MnNiAs2 in P-3m1 / DFT-r2SCAN / net magnetization 0.00 μB/atom
rhombohedral NbLiO3 in R3c / DFT-HSE06 / calculated smallest valence-to-conduction band separation at the same k-point 5.10 eV [lab value: smallest direct gap = 3.9 eV (single crystal, 298 K, direct transition)]
Be2OsTa in Fm-3m / DFT-PBE / density ρ 13.49 g/cm3 / energy above the lowest-energy combination of other phases 200 meV atom⁻¹ / atomization energy per atom 6.10 eV atom⁻¹ / DOS at the Fermi level 0.31 per eV per atom
WC-type VN / the RPA on formation and cohesion (on PBEsol's orbitals) / energy of formation from the elements within the RPA -1.16 eV atom⁻¹ / cohesive energy E_coh from ACFDT-RPA 6.08 eV atom⁻¹ [lab value: VN (Fm-3m): cohesive energy = 293 kcal/mol, or 6.35 eV per atom; VN (face centred cubic, Fm-3m): formation enthalpy = -218 kJ/mol]
Mn2MgSr2As2O2 in I4/mmm / DFT-r2SCAN / net magnetization 0.00 μB/atom
Hg2Eu3 in P4/mbm / DFT-r2SCAN / E_form -0.49 eV atom⁻¹
anti-Th3P4-type Pr4As3 / DFT-r2SCAN / density ρ 6.95 g/cm3 / energy above the lowest-energy combination of other phases 48 meV atom⁻¹ / DOS at the Fermi level 0.99 per eV per atom [lab value: density = 7.196 g/cm³ (anti-Th3P4 type, X-ray diffraction)]
CoO in P63/mmc / r2SCAN+U / density ρ 6.41 g/cm3 [lab value: CoO (Fm-3m): density = 6.44 g/cm³ (single crystal, 298 K)]
In2TeS in R3m / DFT-HSE06 / calculated energy gap 0.94 eV
U3Co2Ga3 in Cmcm / DFT-r2SCAN / V/N 19.1 Å3/atom
Mn6Rb3As5 in P4mm / r2SCAN+rVV10 / maximum atomic magnetic moment μ_max 3.97 μB / magnetisation μ_0M 0.00 T / magnitude of the spin polarization at the Fermi level 0.0 % / energy gain of the FM state over the most stable alternative spin configuration -321.3 meV per magnetic atom
PtRhYSi in Cmcm / DFT-r2SCAN / net magnetization 0.00 μB/atom
TiMn2Ni3Sb3 in Imm2 / DFT-r2SCAN / net magnetization 1.00 μB/atom
Mn2Ca3Si3O12 in I41/a / r2SCAN+U / V/N 11.0 Å3/atom [lab value: Mn2Ca3Si3O12 (Ia-3d): volume = 10.99 Å³/atom (diffraction)]
SrB2O3F2 in P21 / DFT-r2SCAN / net magnetization 0.00 μB/atom
K2Na2O3 in P-6m2 / DFT-HSE06 / E_form -1.03 eV atom⁻¹
Mn2LuSiC in Cmcm / DFT-r2SCAN / maximum atomic magnetic moment μ_max 2.08 μB / magnetisation μ_0M 0.00 T / magnitude of the spin polarization at the Fermi level 0.0 % / energy gain of the FM state over the most stable alternative spin configuration -10 meV per magnetic atom
Fe2PbSe4 in I4/m / r2SCAN+rVV10 / V/N 24.6 Å3/atom
CuZnO4H4 in P1 / r2SCAN+rVV10 / V/N 8.3 Å3/atom
belloite (CuOHCl) / r2SCAN+rVV10 / bulk elastic modulus 52 GPa [lab value: bulk modulus = 49.2 GPa (monoclinic Phase-I, powder, 300 K, high-pressure synchrotron XRD)]
CrO in R-3m / DFT-r2SCAN / net magnetization 0.00 μB/atom
Cr2S3 in Fddd / DFT-PBE / calculated energy gap 0.23 eV [lab value: Cr2S3 (phase not stated): band gap = 0.9 eV (n-type)]
Gd2S3 in P42/nmc / DFT-PBE / V/N 23.2 Å3/atom [lab value: Gd2S3 (Pnma): volume = 22.06 Å³/atom (293 K, diffraction)]
SrZnSb2 in Pnma / DFT-r2SCAN / net magnetization 0.00 μB/atom
TcCo3Bi4O12 in Pmm2 / DFT-r2SCAN / V/N 13.5 Å3/atom
RuCrSr2O6 in I4/m / DFT-HSE06 / E_g^HSE06 1.96 eV
GaCo3 in Pm-3m / DFT-r2SCAN / maximum atomic magnetic moment μ_max 1.79 μB / magnetisation μ_0M 1.25 T / magnitude of the spin polarization at the Fermi level 67 %
NbLi2KO4 in P21/m / DFT-r2SCAN / net magnetization 0.00 μB/atom
CrTiTaO6 in P42nm / DFT-PBE / E_form -2.66 eV atom⁻¹
MgCuLaSeS2 in Cmcm / r2SCAN+rVV10 / V/N 20.2 Å3/atom
Fe2KOF5 in P4/mmm / r2SCAN+U / V/N 13.5 Å3/atom
Cr8CdGe3Se16 in R3m / DFT-r2SCAN / maximum atomic magnetic moment μ_max 3.03 μB / magnetisation μ_0M 0.44 T / magnitude of the spin polarization at the Fermi level 100 % / energy gain of the FM state over the most stable alternative spin configuration 15 meV per magnetic atom